Simulation summary

With DFT-PBEsol, we obtain for Ca₂CdO₃ (No. 71) a mean atomic volume of 13.3 Å3/atom.
Calculations on BaCa7Pb16 (Pm) with HISS yield a mean atomic volume of 32.1 Å3/atom.
With MACE-MPA-0 (machine-learned potential), we obtain for PdSi2 (Pnnm) a mean atomic volume of 16.1 Å3/atom.
With DFT (r2SCAN), we obtain for Ir3RuO8 (R-3) a mean atomic volume of 9.7 Å3/atom.
Calculations on Tl₂LiMnH₆ (No. 164) with hybrid DFT (HSE06) yield a mean atomic volume of 13.2 Å3/atom.
With r²SCAN+rVV10, we obtain for V₆Cr₅In (No. 71) a mean atomic volume of 12.9 Å3/atom.
Experiment gives Mg2GeO4 (Fd-3m) a volume of 10.01 Å³/atom (diffraction). Calculations on Mg₂GeO₄ (No. 164) with rigid-ion Morse (force field) yield a mean atomic volume of 11.4 Å3/atom.
Calculations on Ta₂Ru₃ (No. 139) with DFT-PBEsol yield a mean atomic volume of 15.4 Å3/atom.
Calculations on Sn₂ZrTiO₆ (No. 107) with MACE-MPA-0 (machine-learned potential) (remark: doubtful: it relaxed to a cell whose proportions differ from the given one's by over 8%) yield a mean atomic volume of 15.2 Å3/atom.
With DFT-PBEsol, we obtain for Sr₂Cu₃S₂O₃ (No. 44) a mean atomic volume of 15.3 Å3/atom.
With DFT-PBEsol, we obtain for CsLiTeBr₅Cl (No. 1) a mean atomic volume of 36.8 Å3/atom.
With r²SCAN+D3(BJ), we obtain for Sn₃Ge₂Si (No. 119) a mean atomic volume of 27.9 Å3/atom.